Q: What does r2SCAN+rVV10 give for Co$_{B}$ in hexagonal BN (substituted fraction x = 1/24) (remark: doubtful)?
A: The calculated widest gap near the Fermi level is 1.223 eV.
In experiments on undoped BN (hexagonal, P63/mmc), the band gap is 5.9 eV.

Q: What does DFT-PBEsol give for S$_{Cl}$ in monoclinic Rb$_4$AuI$_2$Cl [P2/m, No. 10] (substituted fraction x = 1/4)?
A: The calculated widest gap near the Fermi level is 2.919 eV and the calculated gap between filled and empty levels is 0.272 eV.

Task: estimate the hybrid DFT (HSE06) result for neutral In$_{Tl}$ in monoclinic K$_2$TlInO$_4$ (potassium thallium indium oxide) [P2/m, No. 10] (32-atom supercell).
Answer: calculated widest gap near the Fermi level 2.703 eV and calculated gap between filled and empty levels 2.703 eV

Q: What does hybrid DFT (HSE06) give for Si substituting for As (site 3 of 3) in In6AlPAs6 [Imm2] (1 in 12) (remark: doubtful)?
A: The calculated widest gap near the Fermi level is 0.411 eV, the net spin moment of the cell is 0.000 μB and the largest spin moment on one atom is 0.000 μB.

Q: What does hybrid DFT (HSE06) give for neutral V$_{B}$ (site 2 of 2) in monoclinic Cd$_5$B$_3$O$_9$Cl [Cm, No. 8] (36-atom supercell)?
A: The calculated widest gap near the Fermi level is 2.882 eV, the calculated gap between filled and empty levels is 2.882 eV, the net spin moment of the cell is 1 μB and the largest spin moment on one atom is 0.372 μB.

Q: What does DFT-PBEsol give for monoclinic Cd$_3$SeTe$_2$ [Cc, No. 9]?
A: The calculated widest gap near the Fermi level is 0.523 eV and the calculated gap between filled and empty levels is 0.523 eV.

Task: estimate the r2SCAN+D3(BJ) result for tetragonal Sr$_2$Cu$_2$SSeF$_2$ [P4mm, No. 99].
Answer: calculated widest gap near the Fermi level 1.894 eV and calculated gap between filled and empty levels 1.894 eV

Task: estimate the r2SCAN+rVV10 result for Mg2Cd3Te5 [Cm].
Answer: calculated widest gap near the Fermi level 1.780 eV and calculated gap between filled and empty levels 1.780 eV
Experimentally, Cd0.6Mg0.4Te (alloy, F-43m) has a band gap of 2.35 eV (film, 5 K).

Q: What does hybrid DFT (HSE06) give for neutral V$_{Mg}$ in tetragonal Rb-K-Mg-Bi compound RbKMg$_2$Bi$_2$ [P4mm, No. 99] (24-atom supercell) (remark: doubtful: the moment doesn't fit the electron count, so bands are partly filled on this k-mesh)?
A: The calculated widest gap near the Fermi level is 0.360 eV, the calculated gap between filled and empty levels is 0.000 eV, the net spin moment of the cell is 1 μB and the largest spin moment on one atom is 0.206 μB.

Task: estimate the hybrid DFT (HSE06) result for Ga2AlSb3 [Pmm2].
Answer: calculated widest gap near the Fermi level 1.045 eV and calculated gap between filled and empty levels 1.045 eV

Q: What does SOGGA give for C$_{N}$ in a sheet of HfNAt (substituted fraction x = 1/8)?
A: The calculated widest gap near the Fermi level is 1.139 eV and the calculated gap between filled and empty levels is 0.000 eV.

Q: What does DFT (LDA) give for neutral Cu$_{i}$ in hexagonal KAs$_4$O$_6$Br [P6/mmm, No. 191] (36-atom supercell)?
A: The calculated widest gap near the Fermi level is 1.881 eV and the calculated gap between filled and empty levels is 0.000 eV.

Task: estimate the DFT (r2SCAN) result for rhombohedral Pb$_3$Sn$_2$S$_2$Se$_3$ [R3m, No. 160].
Answer: calculated widest gap near the Fermi level 0.296 eV and calculated gap between filled and empty levels 0.296 eV

Task: estimate the r2SCAN+rVV10 result for monoclinic Ba$_2$Cu$_2$SSe$_2$ [C2/m, No. 12].
Answer: calculated widest gap near the Fermi level 1.238 eV and calculated gap between filled and empty levels 1.238 eV

Task: estimate the HSEsol result for tetragonal MnTe (manganese telluride) [I$\bar{4}$m2, No. 119].
Answer: calculated widest gap near the Fermi level 2.786 eV, calculated gap between filled and empty levels 2.786 eV and largest spin moment on one atom 4.577 μB
Experimentally, MnTe (NiAs type, P63/mmc) has a band gap of 1.27 eV and an ordered moment of 5 μB (for Mn).

Task: estimate the vdW-DF3-opt1 result for triclinic Y$_2$SnTe$_4$ (yttrium tin telluride) [P$\bar{1}$, No. 2].
Answer: calculated widest gap near the Fermi level 0.532 eV and calculated gap between filled and empty levels 0.532 eV

Q: What does optPBE-vdW give for johannsenite (CaMnSi$_2$O$_6$) (remark: not the ground state)?
A: The calculated widest gap near the Fermi level is 1.870 eV and the calculated gap between filled and empty levels is 1.870 eV.

Task: estimate the hybrid DFT (HSE06) result for CaCoAsO4F [C2/c].
Answer: calculated widest gap near the Fermi level 4.211 eV, calculated gap between filled and empty levels 4.211 eV and largest spin moment on one atom 2.690 μB

Q: What does PBE0-1/3 give for neutral V$_{S}$ (site 1 of 2) in orthorhombic Zn$_4$S$_3$Te [Amm2, No. 38] (32-atom supercell)?
A: The calculated widest gap near the Fermi level is 2.968 eV and the calculated gap between filled and empty levels is 2.968 eV.

Q: What does TPSSh give for Cd$_{Si}$ (site 2 of 4) in triclinic SiO$_2$ [P1, No. 1] (substituted fraction x = 1/8)?
A: The calculated widest gap near the Fermi level is 3.622 eV, the calculated gap between filled and empty levels is 0.862 eV, the net spin moment of the cell is 2 μB and the largest spin moment on one atom is 0.630 μB.
Measurements on undoped SiO2 (amorphous, fused silica) find a band gap of 9.0 eV (298 K).

Q: What does GW (G₀W₀@HSE06) give for B substituting for Si (site 1 of 2) in two-layer pseudowollastonite (CaSiO3) [C2/c] (1 in 6) (remark: doubtful)?
A: The calculated widest gap near the Fermi level is 4.551 eV.

Task: estimate the M06-SX result for neutral V$_{Ge}$ in monoclinic K$_3$GeSe$_3$ [C2/m, No. 12] (28-atom supercell).
Answer: calculated widest gap near the Fermi level 2.132 eV and calculated gap between filled and empty levels 2.132 eV

Q: What does r2SCAN-L give for orthorhombic Ga$_3$Al$_3$As$_4$Sb$_2$ [Pmm2, No. 25]?
A: The calculated widest gap near the Fermi level is 0.766 eV and the calculated gap between filled and empty levels is 0.766 eV.

Q: What does EV93 give for Cd$_{Zn}$ in rhombohedral Sr$_3$ZnPtO$_6$ (strontium zinc platinum oxide) [R$\bar{3}$c, No. 167] (substituted fraction x = 1/4)?
A: The calculated widest gap near the Fermi level is 2.781 eV and the calculated gap between filled and empty levels is 2.781 eV.

Q: What does DFT (LDA) give for kesterite Cu$_2$ZnSnSe$_4$?
A: The calculated widest gap near the Fermi level is 0.374 eV and the calculated gap between filled and empty levels is 0.035 eV.
Measurements on it find a band gap of 1.0 eV (tetragonal).

Q: What does hybrid DFT (HSE06) give for Pt substituting for P in CuPN2 [I-42d] (1 in 8)?
A: The calculated widest gap near the Fermi level is 1.839 eV, the calculated gap between filled and empty levels is 0.431 eV, the net spin moment of the cell is 1 μB and the largest spin moment on one atom is 0.241 μB.

Task: estimate the DFT-PBEsol result for orthorhombic InTaO$_4$ (indium tantalum oxide) [Pnc2, No. 30].
Answer: calculated widest gap near the Fermi level 3.372 eV and calculated gap between filled and empty levels 3.372 eV

Q: What does hybrid DFT (HSE06) give for Na$_{K}$ in tetragonal KH$_4$F$_5$ [I4$_1$/a, No. 88] (substituted fraction x = 1/4)?
A: The calculated widest gap near the Fermi level is 9.788 eV and the calculated gap between filled and empty levels is 9.788 eV.

Task: estimate the hybrid DFT (HSE06) result for monoclinic In$_5$AlAs$_6$ (indium aluminum arsenide) [C2, No. 5].
Answer: calculated widest gap near the Fermi level 0.774 eV and calculated gap between filled and empty levels 0.774 eV

Q: What does HSE06+D3(BJ) give for Ga$_{Zn}$ (site 1 of 2) in rhombohedral Zn$_2$In$_2$S$_5$ (zinc indium sulfide) [R3m, No. 160] (substituted fraction x = 1/8)?
A: The calculated widest gap near the Fermi level is 0.415 eV and the calculated gap between filled and empty levels is 0.000 eV.
Measurements on undoped Zn2In2S5 (IIIa, R3m) find a band gap of 2.65 eV (77 K, direct, E perpendicular to c, reflection).

Q: What does DD-r2SCANH give for Se$_{O}$ (next to 1 Bi and 2 Mg) in monoclinic MgBi$_2$O$_4$ (magnesium bismuth oxide) [C2/m, No. 12] (substituted fraction x = 1/16)?
A: The calculated widest gap near the Fermi level is 3.341 eV and the calculated gap between filled and empty levels is 3.341 eV.

Task: estimate the r2SCAN+D3(BJ)-ATM result for Ca substituting for La in MgLa2GeO6 [R-3] (1 in 8).
Answer: calculated widest gap near the Fermi level 5.000 eV and calculated gap between filled and empty levels 0.000 eV